With WC, we obtain for tetragonal SrCdTi2N4 (P4mm) (remark: doubtful: it includes the strain energy of another functional's geometry) an enthalpy of formation of -1.32 eV/atom.
With SevenNet-l3i5 (machine-learned potential), we obtain for cubic TiRh7 (Fm-3m) (biaxial ε_∥ = -1%, (110) plane) a V/N of 14.1 A^3/atom.
Calculations on rhombohedral FrCrS2 (R-3m) with DFT-PBEsol yield a V/N of 22.7 A^3/atom.
Calculations on hanawaltite (Hg7O3Cl2) (biaxial ε_∥ = +1%, (001) plane) with CHGNet 0.3.0 (machine-learned potential) yield a V/N of 25.6 A^3/atom. Measurements on unstrained Hg7O3Cl2 (Pbcm) find a volume of 22.09 Å³/atom (diffraction).
With PET-OMAD-S (machine-learned potential), we obtain for orthorhombic Hf3GaN2 (Immm) a V/N of 14.1 A^3/atom.
Calculations on tetragonal PbHg3Te4 (I-42m) with DFT-HSE06 yield a computed direct gap E_g,dir of 1.449 eV and a hole conductivity effective mass (directional harmonic mean) of 0.691 mₑ.
With PET-MAD-S 1.6 (machine-learned potential), we obtain for monoclinic Be4Mg2SeTe5 (Cm) (at a pressure of 1 GPa) a V/N of 24.5 A^3/atom.
Calculations on cubic WIrNi4 (F-43m) (biaxial ε_∥ = -1.5%, (001) plane) with MACE-MPA-0 (machine-learned potential) yield an E(ε) − E(0) of 9.298 meV per atom and a mean in-plane stress σ_∥ (positive = tensile) of -8.430 GPa.
Calculations on VPt (Pm-3m) (on the lattice of TiPt) with r²SCAN+rVV10 yield a D(E) averaged from about 0.2 eV below to about 0.2 eV above E_F of 1.246 states/eV per atom, a Fermi-surface average of v_F of 3.080 10⁵ m/s, a spin polarization ratio near the Fermi energy of 49.27 % and a largest on-site spin moment of 2.155 μB.
Calculations on cubic PdIn (Pm-3m) (biaxial ε_∥ = +2.4%, (110) plane) with DFT-r2SCAN yield a V/N of 17.9 A^3/atom.
Calculations on trigonal Si5Ge6C (P3m1) (uniaxial strain ∥ [0001]: -0.75%) with SOGGA yield a V/N of 19.5 A^3/atom.
With DFT (LDA), we obtain for CuAu-I-type RhMn a D(E) averaged from about 0.4 eV below to about 0.4 eV above E_F of 1.139 states/eV per atom and a largest on-site spin moment of 1.669 μB. In experiments on it, the ordered moment is 2.3 μB (tetragonal CuAu (L1_0) type, for Mn, 77 K, neutron diffraction).
With HSE06+D3(BJ), we obtain for trigonal W2NbS4Te2 (P3m1) (remark: doubtful: it includes the strain energy of another functional's geometry) an enthalpy of formation of -0.71 eV/atom.
With optB88-vdW, we obtain for orthorhombic MoCoGe (Pnma) (at a pressure of 6 GPa) a D(E) averaged from about 0.4 eV below to about 0.4 eV above E_F of 0.890 states/eV per atom.
With DFT-HSE06, we obtain for Li5AgCu (Imm2) (remark: doubtful: it relaxed to a cell whose proportions differ from the given one's by over 8%) a V/N of 16.3 A^3/atom.
Calculations on tetragonal manganese(II) hydride (I4/mmm) with DFT-PBEsol (remark: not the ground state) yield a total magnetic moment per atom of 0.00 μ_B/atom.
With TM, we obtain for orthorhombic Ni6Al5Si (Cmmm) a D(E) averaged from about 0.4 eV below to about 0.4 eV above E_F of 0.396 states/eV per atom.
With SCAN+rVV10, we obtain for trigonal TaTi2Se4Te2 (P3m1) (lattice fixed to that of TaMo2Se4Te2) (remark: doubtful: the cell isn't fully relaxed) a D(E) averaged from about 0.2 eV below to about 0.2 eV above E_F of 0.652 states/eV per atom.
Calculations on scheelite-type zirconium(IV) silicate with r²SCAN0 yield a computed E_gap of 7.20 eV. Experimentally, ZrSiO4 (amorphous) has a band gap of 6.0 eV.
Calculations on Rb3ErV2O8 (P-3m1) with PBEsol0 (remark: not the ground state) yield a largest on-site spin moment of 2.967 μB.
Calculations on rhombohedral Hg2Mg3Se5 (R3m) with DFT-r2SCAN yield a hole conductivity effective mass (directional harmonic mean) of 0.217 mₑ.
Calculations on orthorhombic SnGaF5 (Immm) with DFT-HSE06 yield a computed direct gap E_g,dir of 5.325 eV.
Calculations on CrHgTe4 (P2/m) with PBEsol+DMFT yield a largest paramagnetic-state d-shell local moment at long times of 3.094 μB and a largest instantaneous d-shell magnetic moment of 3.364 μB.
With DFT-r2SCAN, we obtain for rhombohedral YSiO (R-3m) a hole conductivity effective mass (directional harmonic mean) of 0.781 mₑ and an optical transition energy (median) of 4.080 eV.
Calculations on trigonal Nb10Ge7 (P-31m) with optB86b-vdW yield a D(E) averaged from about 0.4 eV below to about 0.4 eV above E_F of 0.541 states/eV per atom.
With DFT-HSE06, we obtain for tetragonal CsHBr2 (I4/mcm) an electron effective mass m* of 0.37 mₑ.
Calculations on orthorhombic MgIrSn2 (Cmcm) with PET-OMat-S (machine-learned potential) yield a VRH shear modulus G of 35.60 GPa, a Young's modulus (Voigt–Reuss–Hill average) of 94.60 GPa, a ν_H of 0.329, a polycrystalline P-wave velocity of 3.933 km s⁻¹, a polycrystalline shear wave velocity of 1.987 km s⁻¹ and a Θ_D (elastic) of 240.8 K.
With DFT-r2SCAN, we obtain for trigonal PbSbAsO6 (P312) a V/N of 13.7 A^3/atom.
Calculations on trigonal InAl3As2P2 (P3m1) (uniaxial strain ∥ [11-20]: -1%) with OFR2 yield a hole conductivity effective mass (directional harmonic mean) of 0.345 mₑ, an E(ε) − E(0) of 0.844 meV per atom and a uniaxial stress (tension positive) of -1.097 GPa.
With HSE06+D3, we obtain for orthorhombic plumbous oxide (at a pressure of 2 GPa) a computed direct gap E_g,dir of 3.195 eV. When PbO (P4/nmm) at ambient pressure is measured, the smallest direct gap is 2.84 eV (300 K, optical absorption).
With DFT (LDA), we obtain for orthorhombic C5H7Br2N5 (Pnma) (remark: doubtful) a hole conductivity effective mass (directional harmonic mean) of 3.234 mₑ.
With SevenNet-0 (machine-learned potential), we obtain for Pb2MgHgS4 (Pmm2) a softest optical mode frequency at q = 0 (negative if unstable) of -92.61 cm^-1.